According to LDA, MgPbSSe in R3m (-2.4% biaxial strain in the (11-20) plane) has a mean electron mass of 0.26 m_e.
At the MACE-MPA-0 (machine-learned potential) level, cesium nickel chloride (CsNiCl3) in R-3m shows a volume of 26.8 Å³/atom. Measurements on CsNiCl3 (P63/mmc) find a volume of 25.93 Å³/atom (100 K, diffraction).
At the LDA level, inverse spinel zinc orthostannate in Imma shows a mean electron mass of 0.22 m_e. Experiment gives Zn2SnO4 (Fd-3m) an electron mass of 0.23 m_e.
According to GFN1-xTB (tight binding), Ti8CN3 in C222 (+1% biaxial strain in the (001) plane) has a volume of 12.5 Å³/atom.
According to r2SCAN, CdZn2Te3 (cadmium zinc telluride) in C222_1 (+2.25% biaxial strain in the (100) plane, other dimensions held) has a mean distance to the nearest neighbour of 2.721 Å, a shortest distance from Zn to its first shell of neighbours of 2.691 Å and a longest distance from Zn to its first shell of neighbours of 2.713 Å.
At the r2SCAN level, V4AlSe8 (vanadium aluminum selenide) in F-43m shows a net moment of 0.44 μB/atom.
At the PBEsol level, Pb2SnTiO6 (lead tin titanium oxide) in P4/mmm shows a hole mass (harmonic mean over directions) of 0.469 m_e.
At the r2SCAN level, K2YAgBr6 (potassium yttrium silver bromide) in Fm-3m shows a calculated band gap of 3.75 eV.
According to MACE-MPA-0 (machine-learned potential), TiMoN2 (titanium molybdenum nitride) in R-3m has a volume of 9.9 Å³/atom.
At the GW (G₀W₀@PBE) level, SrBaF4 (strontium barium fluoride) in P4/mmm shows a calculated band gap of 9.62 eV.
At the SCAN level, wurtzite-stannite CZTS (remark: doubtful: it includes the strain energy of another functional's geometry) shows an energy relative to the I-4 structure of 8.11 meV/atom.
According to PBE, TiVSi4 in Amm2 (-1.5% uniaxial strain along [001]) has a density of states within about 0.2 eV of the Fermi level of 0.527 states/eV per atom, an energy relative to the unstrained cell of 1.516 meV/atom and a uniaxial stress, positive in tension of -2.276 GPa.
According to PBEsol, GeSiO4 in Cmmm (+1% biaxial strain in the (001) plane) has an energy relative to the unstrained cell of 2.178 meV/atom and a mean in-plane stress, positive in tension of 4.266 GPa.
At the PBE level, intermetallic CoCu2 in P-3m1 (on the lattice of PtCu2) shows a lowest optical phonon at the zone centre (negative if imaginary) of 89.77 cm⁻¹.
According to PET-OMat-S (machine-learned potential), AgLiClBr in P3m1 has a volume of 26.5 Å³/atom.
At the PBE level, Hf3Zr2C5 in C2/m (+0.8% uniaxial strain along [001]) shows a lattice constant a of 10.96 Å, a lattice constant b of 3.300 Å, a lattice constant c of 8.156 Å, a density of 10.09 g/cm³, a mean distance to the nearest neighbour of 2.332 Å and a shortest distance from C to its first shell of neighbours of 2.328 Å.
At the r2SCAN level, rock-salt lead selenide shows a lattice constant a of 6.179 Å, a density of 8.059 g/cm³, a mean distance to the nearest neighbour of 3.089 Å, a shortest distance from Pb to its first shell of neighbours of 3.089 Å and a longest distance from Pb to its first shell of neighbours of 3.089 Å. Experimentally, PbSe (Fm-3m) has a = 6.124 Å and a density of 8.3 g/cm³ (rock salt, 300 K).
According to PBEsol, Hf3ZrSe8 in P-42m has a lowest optical phonon at the zone centre (negative if imaginary) of -27.11 cm⁻¹.
According to PBE+D3(BJ), InVAs2I2 in Cm (remark: doubtful) has a density of states within about 0.2 eV of the Fermi level of 0.315 states/eV per atom and a spin polarisation near the Fermi level of 12.34 %.
According to PET-OMat-S (machine-learned potential), Sc3InAl2N6 (scandium indium aluminum nitride) in C2 has a volume of 10.8 Å³/atom.
At the LDA (VWN) level, GaAlP2 (gallium aluminum phosphide) in P-4m2 (remark: doubtful) shows a mean electron mass of 0.40 m_e.
At the r2SCAN+rVV10 level, Ti2CSe2 in I4/mmm shows a lowest optical phonon at the zone centre (negative if imaginary) of 138.7 cm⁻¹.
At the PBEsol level, SrCd2As2 in P-3m1 shows a density of 6.121 g/cm³, a mean distance to the nearest neighbour of 2.797 Å, a lattice constant a of 4.441 Å, a lattice constant c of 7.343 Å and a mean distance from the As site to its 7 nearest neighbours of 2.912 Å. As measured, SrCd2As2 (P-3m1) has a = 4.46, c = 7.42 Å.
According to r2SCAN, intermetallic AlCu in P4/mmm (remark: doubtful: it relaxed to a cell whose proportions differ from the given one's by over 8%) has a density of states within about 0.2 eV of the Fermi level of 0.274 states/eV per atom and a mean Fermi velocity of 9.429 10⁵ m/s.
At the MACE-MPA-0 (machine-learned potential) level, NbTiSi4 (niobium titanium silicide) in C2/m shows a volume of 14.6 Å³/atom.
According to PBE, tetragonal yttrium oxychloride (+1.5% biaxial strain in the (110) plane) has a static permittivity of 23.4.
At the r2SCAN level, ThCN in C2/m (-1% biaxial strain in the (100) plane) shows a static permittivity of 19.2.
According to r2SCAN+D3(BJ), In2Ga6Te3Se5 in P3m1 (at 2 GPa) has a mean electron mass of 0.31 m_e.
At the SevenNet-l3i5+D3(BJ) (machine-learned potential) level, InGaTe2 (indium gallium telluride) in R3m (remark: without LO-TO splitting) shows a top optical phonon of 228 cm-1.
According to rev-vdW-DF2, monoclinic indium monoselenide has a volume of 26.7 Å³/atom.
According to PBEsol, intermetallic Th5Sn3 in P6_3/mcm has a bulk modulus of 77 GPa.
According to LDA, HfZrCN in Cm has a lattice constant a of 10.68 Å, a lattice constant b of 3.221 Å, a lattice constant c of 9.111 Å, a density of 10.39 g/cm³, a mean distance to the nearest neighbour of 2.261 Å and a β of the conventional cell of 115.2 °.